First-principles data

GaAlCu2O4 (P-6m2, no. 187), 2/2 superlattice by WC -> computed electronic band gap 1.29 eV [observed: CuAl0.5Ga0.5O2 (alloy, R-3m): band gap 2.84 eV (optical absorption)]
Hg2Ge2SeS (P21/m, no. 11), 2/2 superlattice by hybrid DFT (HSE06) -> computed electronic band gap 0.00 eV
AgPtB (P-6m2), 2 + 2 superlattice by HISS -> computed electronic band gap 0.00 eV
galena (lead sulfide) by evGW0@r2SCAN -> computed electronic band gap 0.63 eV [observed: band gap 0.4 eV (bulk)]
zinc-blende ZnS (F-43m) by TM -> computed electronic band gap 2.18 eV [observed: band gap 3.84 eV (β, zincblende)]
ordered NiZr0.5Ti0.5 (Pm, no. 6), 1/1 superlattice by DFT (PBEsol) -> computed electronic band gap 0.00 eV
Fe2CoNi4W (P4/mmm), 1 + 1 superlattice by DFT-LDA -> computed electronic band gap 0.00 eV
NiCuO2 (Pmmm, no. 47), 3/3 superlattice by hybrid DFT (HSE06) -> computed electronic band gap 0.00 eV [observed: NiCuO2 (phase not stated): band gap 2.4 eV (sol-gel film, grain size 115 nm)]